Task: estimate the revTPSS result for GaAlCu₄O₇ [P6₃/mmc, hexagonal].
Answer: net magnetization 0.27 μB/atom

Task: estimate the Hartree-Fock result for VNbCaO₆ [P1, triclinic].
Answer: median optical transition energy E_med 17.73 eV

Task: estimate the DFT-PBEsol result for SnCo₇FeTa₃ [R3m, rhombohedral].
Answer: length of lattice vector a 4.748 Å, cell parameter along the c axis 22.92 Å, crystallographic density D_x 12.57 g cm⁻³, average nearest-neighbor distance ⟨d_NN⟩ 2.461 Å, minimum distance from Sn to its nearest neighbors 2.765 Å and first-shell Sn bond distance (max.) 2.919 Å

Task: estimate the DFT-PBEsol result for Ag₂KCs₃P₂ [Pm, monoclinic].
Answer: calculated direct band gap 0.938 eV

Task: estimate the DFT-PBEsol result for V₂ZrTe₄ [Cm, monoclinic].
Answer: E_f -0.52 eV/atom

Q: What does DFT-r2SCAN give for Ti5Si [Cmmm] (at 5 GPa)?
A: The volume per atom is 15.6 Å^3/atom.

Q: What does DFT-HSE06 give for scandium aluminate [P2₁/m, monoclinic]?
A: The volume per atom is 11.8 Å^3/atom.
Measurements on ScAlO3 (Pnma) find a volume of 9.30 Å³/atom (293 K, diffraction).

Task: estimate the DFT-PBEsol result for Zr₄CoN₅ [I4/m, tetragonal] (ferromagnetic).
Answer: net magnetization 0.25 μB/atom

Q: What does r2SCAN+SOC give for Nb₆ZrC₂N₅ [Imm2, orthorhombic]?
A: The D(E) averaged from about 0.4 eV below to about 0.4 eV above E_F is 0.410 states/eV per atom.

Q: What does PET-OMat-S (machine-learned potential) give for GaAlAu₄Y₆ [Pmmm, orthorhombic]?
A: The volume per atom is 23.3 Å^3/atom.

Q: What does DFT-HSE06 give for La2Sc2HfZrPt4 [C222]?
A: The volume per atom is 23.0 Å^3/atom.

Q: What does DFT-r2SCAN give for HgCdTl₄S₄ [P2/m, monoclinic]?
A: The volume per atom is 28.6 Å^3/atom.

Q: What does EAM (force field) give for Al₄Cu₅ [I4/mmm, tetragonal] (uniaxially strained by -1% along [100])?
A: The volume per atom is 12.6 Å^3/atom.

Task: estimate the DFT-PBEsol result for MoCo2Pt [I4/mmm].
Answer: net magnetization 0.24 μB/atom

Q: What does DFT-PBEsol give for Co5Ni4 [I4/mmm] (+0.75% shear strain between [001] and [110])?
A: The D(E) averaged from about 0.2 eV below to about 0.2 eV above E_F is 1.022 states/eV per atom, the DOS spin polarization near E_F is -70.08 %, the largest on-site spin moment is 1.637 μ_B, the energy relative to the unstrained structure is 0.315 meV atom⁻¹ and the shear stress is 1.285 GPa.

Task: estimate the SOGGA result for AlGa₂ZnBa [I4̄m2, tetragonal].
Answer: volume per atom 21.1 Å^3/atom